First-principles data

In3 La3 Rh1 Si2 in No. 157, neutral In-on-La antisite defect, 27-atom supercell, referenced to the pure elements
functional: DFT (PBEsol)
ΔE_f: 2.14 eV

Mo1 S3 Se1 W1 in No. 8
functional: r²SCAN+D3(BJ)
average interlayer spacing: 6.280 angstrom

Ga3 P1 Sb2 in No. 156
functional: DFT (PBEsol)
unit cell dimension a: 4.168 angstrom
unit cell dimension c: 10.23 angstrom

Cu1 Ge1 Sr1 in No. 187, neutral He interstitial, 24 atoms per supercell
functional: r2SCAN meta-GGA
largest displacement magnitude among host-lattice atoms: 0.152 angstrom

Al1 Au1 Nb1 in No. 187, Al-site Ge, 1 in every 12 substituted
functional: r2SCAN meta-GGA
N(E) within ~0.4 eV of E_F: 0.590 states/eV per atom

Bi2 Rh1 Y1 in No. 12
functional: PET-OMat-S (machine-learned potential)
lowest zone-centre optic mode frequency (negative when imaginary): 29.11 cm⁻¹

Ag3 Al4 Ba2 Sn1 in No. 21, Al-site In (site 3 of 3), 1 in every 12 substituted
functional: DFT-LDA
N(E) within ~0.4 eV of E_F: 0.530 states/eV per atom

Cs2IrClBr5 in I4mm, (100) surface, 3.7 Å film
functional: DFT-LDA
vacuum work function: 5.77 eV

N5 Sn2 Ti3 in No. 12, (100) surface, film thickness 10.0 Å
functional: PET-OMat-S (machine-learned potential)
surface formation energy: -0.61 J/m²

tin sesquisulfide in No. 148
functional: DFT-LDA
mean atomic volume: 23.8 Å³/atom
observed: Sn2S3 (Pnma): volume = 23.34 Å³/atom (diffraction)

As1 Pd4 Sn3 Sr2 in No. 115, neutral Sn-on-Pd antisite defect (site 1 of 3), 30-atom supercell, referenced to the pure elements
functional: HSE06 hybrid DFT
remark: doubtful: it includes the strain energy of another functional's geometry
ΔE_f: 1.17 eV

InGaAlP3 in P21, neutral P-on-Ga antisite, 24-atom cell, from the pure elements
functional: MACE-MPA-0+D3(BJ) (machine-learned potential)
ΔE_f: 1.83 eV

Ag5 Au4 In1 in No. 12, (100) surface, film thickness 21.7 Å
functional: r2SCAN meta-GGA
mean nearest-neighbour distance: 2.857 angstrom
distance between the top and bottom atomic planes of the slab: 20.33 angstrom
closest atom–atom distance: 2.791 angstrom

Ca1 Ge1 Ir2 Ti1 in No. 119
functional: DFT (PBEsol)
mean atomic volume: 18.2 Å³/atom

Fe5 Ni1 Pd2 Pt2 in No. 99, (110) surface, film thickness 5.6 Å
functional: HSE12
remark: doubtful: it includes the strain energy of another functional's geometry
surface formation energy: 1.68 J/m²

Cu2 Ge1 S2 Te1 in No. 44, (100) surface, film thickness 3.9 Å
functional: HSEsol
ionisation energy: 5.50 eV

ordered K0.25Na1.75O in No. 156
functional: optB86b-vdW
remark: doubtful: it includes the strain energy of another functional's geometry
E_f: -1.20 eV atom⁻¹

SrRh2Zn2 in I4/mmm
functional: MACE-MPA-0 (machine-learned potential)
E_f: -0.33 eV atom⁻¹

Al1 Ba4 Ga1 O2 Sr2 in No. 139
functional: HSE06 hybrid DFT
calculated E_gap: 0.00 eV

Ag3 Au3 Hg1 Mg2 in No. 8
functional: WC
remark: doubtful: it includes the strain energy of another functional's geometry
mixing energy relative to Mg2Au3Ag4 and Mg2Au3Hg4 in the C2/m structure: -29.23 meV per atom

Al2 Fe3 Si3 in No. 2, Al-site Nb (15-fold site), 1 in every 8 substituted
functional: r2SCAN meta-GGA
unit cell dimension a: 4.579 angstrom
unit cell dimension b: 6.322 angstrom
unit cell dimension c: 7.427 angstrom
mean dopant–neighbour distance over the 15 closest atoms: 2.800 angstrom
change in average atomic volume: 1.339 %

Ag1 Pd4 Sr1 in No. 216, neutral Pd-site vacancy, 24-atom supercell, referenced to the pure elements
functional: r2SCAN meta-GGA
ΔE_f: 1.43 eV

V2Fe3Si in P63/mmc
functional: DFT (PBEsol)
remark: without LO-TO splitting
top zone-centre optical mode: 530 cm⁻¹

In8 S2 Se3 Te3 in No. 6, neutral S-on-In antisite defect (site 8 of 8), 32 atoms per supercell
functional: HSE06+D3(BJ)
remark: doubtful
calculated largest E_g near the Fermi energy: 0.484 eV

Ag8In3 in C2/m, (110) surface, 11.2 Å film
functional: HISS
calculated E_gap: 0.00 eV

NaLiTe in Pnma, P substituting for Te, 1 in 8
functional: r2SCAN meta-GGA
net μ_spin per cell: 0.998 μB
maximum spin magnetic moment on a single atom: 0.290 μB

wurtsalt ZnZrN2, (11-20) surface, film thickness 6.5 Å
functional: r²SCAN+rVV10
calculated E_gap: 2.49 eV

Ta1 Ti2 Zn6 in No. 191, (10-10) surface, film thickness 18.9 Å
functional: r²SCAN+SOC
surface formation energy: 1.79 J/m²

Co8 In1 Mn4 Zn3 in No. 221
functional: r2SCAN meta-GGA
remark: doubtful
bulk modulus B_0: 128 GPa

PtPdSn4 in P4/mmm, Ag substituting for Pt, 1 in 4
functional: r²SCAN+D3(BJ)
N(E) within ~0.4 eV of E_F: 0.360 states/eV per atom

Mg2Ni3P in P63/mmc, (10-10) surface, 12.7 Å film
functional: BEEF-vdW
N(E) within ~0.2 eV of E_F: 0.590 states/eV per atom

In3 Zn2 in No. 127, (100) surface, film thickness 14.4 Å
functional: HSE06 hybrid DFT
N(E) within ~0.2 eV of E_F: 0.299 states/eV per atom